Computed values

Compound & Space group & System & Theory & Result & experiment \\
\hline
C$_{6}$H$_{3}$F$_{3}$ & C2/c & - & rev-vdW-DF2 & volume 10.8 Å³ per atom & volume 11.65 Å³/atom (233 K, diffraction) \\
Al2Te3 & I41md & +2.4% uniaxial strain along [110] & SG4 & energy relative to the unstrained cell 0.753 meV/atom; uniaxial stress, positive in tension 0.335 GPa & - \\
Si$_{2}$Ge & P6$_{3}$/mmc & - & PET-OMat-S (machine-learned potential) & formation energy 0.55 eV per atom & - \\
BaCa$_{3}$Se$_{4}$ & Imma & - & PET-OMAD-S (machine-learned potential) & volume 28.1 Å³ per atom & - \\